Compound; Space group; Case; Functional; Remark; Result; experiment
hexagonal Ta2GeC; P63/mmc, hexagonal; -; LDA; -; density of states within about 0.2 eV of the Fermi level 0.305 states/eV per atom; -
trigonal LaAuSb; P3m1, trigonal; -; PBEsol; -; lowest optical phonon at the zone centre (negative if imaginary) 66.50 cm⁻¹; -
orthorhombic Au3Ag; Cmmm, orthorhombic; -; HSE12s; -; volume 17.6 Å³ per atom; -
hexagonal MnCoGe; P63/mmc; -; HSE06; -; net moment 1.59 μB per atom; saturation moment per atom 0.92 μB (Ni2In type)
rhombohedral La2OCl; R-3m, rhombohedral; -; HSE06; -; computed band gap 0.00 eV; -
tetragonal Ti4Cr4C3N; I4mm, tetragonal; -; PBEsol; -; volume 10.5 Å³ per atom; -
monoclinic Pb5C2Ge3; Cm, monoclinic; -; PET-OMat-S (machine-learned potential); -; energy of formation 0.80 eV per atom; -
tetragonal NdOs2Al2B; P4/mmm, tetragonal; -; LDA; -; net moment 0.55 μB per atom; -
orthorhombic Bi2SnO5; Cmc21, orthorhombic; -; HSE06; -; computed band gap 3.05 eV; -
1T-TiTe2; P-3m1; +1.5% uniaxial strain along [1-100]; HSE06+D3(BJ); -; lowest optical phonon at the zone centre (negative if imaginary) 113.0 cm⁻¹; -
cubic perovskite CsCdCl3; -; +1.5% isotropic strain within the (001) plane; SevenNet-0+D3(BJ) (machine-learned potential); -; volume 30.0 Å³ per atom; unstrained CsCdCl3 (Pm-3m): volume 28.12 Å³/atom (diffraction)
cubic Ba2IrZnO6; Fm-3m, cubic; -; HSE06; not the ground state; energy of formation -1.78 eV per atom; -